Computed values

We ran r2SCAN+rVV10 on LaHg2Bi (P4/mmm) and found that its volume is 27.7 Å³/atom.
In experiments on PdPtF6 (R-3), the volume is 13.11 Å³/atom (diffraction). We ran r2SCAN0 on PdPtF6 (R-3) and found that its volume is 13.1 Å³/atom.
When K2TiS3 (C2/c) is calculated with DFT-r2SCAN, the volume is 26.5 Å³/atom.
Experiment gives MgTiO3 (R-3) a volume of 10.25 Å³/atom (diffraction). We ran HSEsol on geikielite (magnesium titanium trioxide) and found that its volume is 10.0 Å³/atom.